Computed values

Ca15 Cr1 S16 (I4/mmm) was studied in DFT (r2SCAN) (remark: the magnetic order is undecided), where its largest site-resolved magnetic moment equals 3.60 μB, its μ0M equals 0.06 T and its lowest energy among non-FM spin configurations, referenced to FM equals 0.0 meV per magnetic atom.
Within r2SCAN+rVV10, the Ga1 H1 Si1 Sr1(011̄1) surface (P3m1) (remark: may be polar) is found to have a specific surface energy of 1.19 J/m^2.
Within r2SCAN+rVV10, Ag1 Cl1 O2 Sr2 (R3̄m) is found to have a calculated energy band gap of 3.28 eV.
Within DFT (r2SCAN), Sr2CuO2Br (R-3m) is found to have a magnetic moment per atom of 0.00 Bohr magnetons per atom.
Within DFT (r2SCAN), Ga27As26Se (F-43m) is found to have a ρ of 5.24 g/cm^3, a formation energy with respect to competing phases of 21 meV atom⁻¹, an E_coh of 3.29 eV atom⁻¹ and a total DOS at the Fermi energy of 0.09 per eV per atom.
In experiments on Co1 Ga3 (P42/mnm), the volume is 15.64 Å³/atom (diffraction). Within DFT (r2SCAN), Co1 Ga3 (P4₂/mnm) (NM calculation) is found to have a volume per atom of 15.3 Å³ per atom.
Sr2AuO2Br (R-3m) was studied in r2SCAN+rVV10, where its volume per atom equals 22.8 Å³ per atom.
Within DFT (r2SCAN), Os1 Zr1 (Pm3̄m) is found to have a ρ of 13.33 g/cm^3, an E_coh of 7.53 eV atom⁻¹ and a total DOS at the Fermi energy of 0.179 per eV per atom.
Within DFT (r2SCAN), beta-Ga₂O₃ (C2/m) is found to have a magnetic moment per atom of 0.00 Bohr magnetons per atom.
The (331) surface of Au2HfAl (Fm-3m) was studied in r2SCAN+rVV10 (remark: perhaps lowered by a distortion), where its specific surface energy equals 1.56 J/m^2.
the Li2 Pb1 Rh1(1 1 0) surface (F4̄3m) was studied in r2SCAN+rVV10, where its specific surface energy equals 1.03 J/m^2.
the Ba2 Cu1 I1 O2(101̄7) surface (R3̄m) was studied in r2SCAN+rVV10, where its specific surface energy equals 0.50 J/m^2.
The (310) surface of GeSi31 (I-43m) was studied in DFT (r2SCAN) (remark: may be polar), where its specific surface energy equals 1.67 J/m^2.
Within r2SCAN+rVV10, the Ba1 Ga1 Ge1 H1(0001) surface (P3m1) (remark: may be polar) is found to have a specific surface energy of 0.91 J/m^2.
Within DFT (r2SCAN), O8 Ta2 Zn3 (C2/c) is found to have a magnetic moment per atom of 0.00 Bohr magnetons per atom.
L21 Cu₂ZrAl was studied in r2SCAN+rVV10, where its ΔEf equals -0.39 eV atom⁻¹.
Within DFT (r2SCAN), the Fe1 Si31(2 1 1) surface (I4̄3m) (different surface termination, without spin polarization) (remark: may be polar) is found to have a specific surface energy of 1.43 J/m^2.
the Au2 Sc2 Sn1(2 1 0) surface (P4/mbm) was studied in DFT (r2SCAN), where its specific surface energy equals 1.23 J/m^2.
Experiment gives Al2 Li1 Rh1 (Fm-3m) a volume of 13.35 Å³/atom (diffraction). Within r2SCAN+rVV10, Al2 Li1 Rh1 (Fm3̄m) is found to have a volume per atom of 13.4 Å³ per atom.
Within r2SCANh, ordered Sc₀.₀₆₂₅Ga₀.₉₃₇₅N (P3m1) is found to have a ΔEf of -0.73 eV atom⁻¹.
Within r2SCAN+rVV10, Ca1 Co2 Si2 (I4/mmm) is found to have a ρ of 4.85 g/cm^3, a formation energy with respect to competing phases of -45 meV atom⁻¹, an E_coh of 4.92 eV atom⁻¹ and a total DOS at the Fermi energy of 0.32 per eV per atom.
B4 Os3 Sc1 (Cmcm) (face: (0 0 1)) was studied in PET-OMat, on slabs that it relaxed and DFT didn't, where its ⟨γ⟩_Wulff (MLIP-only slab relaxation) equals 2.36 J/m^2, its area fraction of the dominant facet family in the Wulff shape (slabs relaxed by MLIP only) equals 40 %, its flatness of the equilibrium crystal shape from slabs relaxed only with a machine-learned interatomic potential equals 1.16, its equilibrium crystal shape (ECS) elongation from MLIP-only slab relaxations equals 1.03, its Wulff particle sphericity Ψ (slabs relaxed by MLFF only) equals 0.93 and its fraction of the equilibrium crystal shape covered by {001} facets, from slabs relaxed only with a machine-learned potential equals 8 %.
RhCu26 (Fm-3m) was studied in DFT (r2SCAN), where its volume per atom equals 11.6 Å³ per atom.
Within DFT (r2SCAN), As26 Bi1 Ga27 (F4̄3m) is found to have a bulk modulus K of 71 GPa.